Calculated properties

1. orthorhombic Mn3Al2B2(111) surface [#65]: r²SCAN surface energy 1.83 J/m2
2. hexagonal LiU3O8 [#174]: HSE net magnetic moment 0.00 μB/atom
3. tetragonal LaIr2Ge2(111) surface [#129]: r²SCAN+rVV10 surface energy 1.69 J/m2
4. LiTa3O8 [P21/c]: r²SCAN bulk modulus 120 GPa
5. YSiSe3 [P21/c]: r²SCAN+rVV10 formation energy -1.32 eV/atom
6. triclinic Ni7SnTa16O48 [#2]: r²SCAN+U density 8.38 g/cm³, energy above competing phases 29 meV/atom
7. Sc10S13F [Pm], no spin: r²SCAN volume 18.9 Å³/atom
8. rhombohedral Y2GeS [#166]: HSE calculated band gap 0.00 eV
9. tetragonal LaCr4Al8 [#139]: r²SCAN shear modulus 82 GPa, Young's modulus 190 GPa
10. rhombohedral ScVC2 [#166]: r²SCAN formation energy -0.57 eV/atom
11. cubic SrUF6 [#225]: r²SCAN+rVV10 volume 24.2 Å³/atom
12. orthorhombic NbMoB [#63], face: (0 1 0): GGA-PBEsol mean surface energy of the equilibrium shape 3.35 J/m², share of the equilibrium shape on its main form of face 29 %, flatness of the equilibrium shape 1, elongation of the equilibrium shape 1.01, sphericity of the equilibrium shape 0.96, formation energy of a 5 nm particle -0.218 eV per atom
13. Y2AlTe [Cmcm]: TASK calculated band gap 0.00 eV
14. monoclinic HfTe3 [#11]: vdW-DF-cx volume 28.0 Å³/atom
15. ScIn7N8 [Cm]: r²SCAN bulk modulus 141 GPa
16. orthorhombic BaCe2O4 [#62]: r²SCAN shear modulus 45 GPa, Young's modulus 117 GPa
17. NbSiO4 [I41/amd], interstitial Ag: r²SCAN binding energy of one added Ag atom -6.01 eV, volume that one added Ag atom takes up 18.0 Å³, change of the cell's net moment with one Ag atom added 1 μB
18. tetragonal CeScSi [#139]: r²SCAN+rVV10 volume 24.4 Å³/atom; vs experiment: volume 24.26 Å³/atom (diffraction)
19. orthorhombic La2ZnO4(131) surface [#64]: r²SCAN+rVV10 surface energy 1.19 J/m2
20. CdIn2GeN4 [I-42m]: evGW0 from r²SCAN least direct gap by evGW0 1.07 eV
21. Sc5Te4 [I4/m], (210) surface: r²SCAN work function 3.19 eV
22. sinoite (Si2ON2), start: r²SCAN: GW (G0W0@r²SCAN) calculated band gap 7.63 eV
23. Sc6Rh7Ga16 [Fm-3m]: r²SCAN formation energy -0.73 eV/atom
24. hexagonal ordered Cs0.75K0.25 [#194]: r²SCAN+rVV10 volume 104.6 Å³/atom
25. monoclinic RuIr2Te6 [#12]: RPBE (remark: +1.30 eV on another face) adsorption energy of O by RPBE 1.839 eV
26. cubic Hg3OCl4 [#198]: DD-r²SCANH with spin-orbit coupling excess of the least direct gap over the band gap by DD-r2SCANH 0.20 eV
27. triclinic ordered ZnSn0.0625Ge0.5Si0.4375N2 [#1]: r²SCANh formation energy -0.60 eV/atom
28. cubic Na3PSe4 [#217]: DD-r²SCANH with spin-orbit coupling excess of the least direct gap over the band gap by DD-r2SCANH 0.00 eV
29. tetragonal Mo5B3 [#140], interstitial Cl (Cl_{i}): r²SCAN binding energy of one added Cl atom -6.83 eV, volume that one added Cl atom takes up 19.0 Å³, change of the cell's net moment with one Cl atom added 0.00 μB
30. monoclinic La2Ni15In11 [#8]: r²SCAN spin polarisation of the current, negative for the minority spin 4 %, lowest plasma frequency of any direction 2.04 eV, highest plasma frequency of any direction 2.41 eV, resistivity times mean free path 23.3 10⁻¹⁶ Ω m², resistivity times mean free path, along the best axis 19.9 10⁻¹⁶ Ω m², resistivity times mean free path, along the worst axis 28.6 10⁻¹⁶ Ω m²
31. Cr11Ru4 [P42/mnm]: r²SCAN formation energy 0.26 eV/atom
32. tetragonal Sr2NiMoO6 [#87]: r²SCAN+U+rVV10 bulk modulus 158 GPa